First-principles data

monoclinic thallium gallium diselenide; r2SCANh; theoretical direct band gap 2.28 eV
geikielite (magnesium metatitanate); HSEsol; rigidity modulus μ of the isotropic aggregate 99.3 GPa; orientation-averaged Young's modulus 254 GPa; isotropic Poisson's ratio 0.277; C11 365 GPa; C12 157 GPa; C13 97.0 GPa
tetragonal TlAgTe2 (thallium silver telluride) [I-4m2]; vdW-DF2; E_f -0.07 eV/atom; vs expt.: formation enthalpy = -62.1 kJ/mol, or -0.1609 eV/atom (298 K, EMF)
BaV6O11 [P63/mmc]; MS2; mean atomic volume 10.8 Å³/atom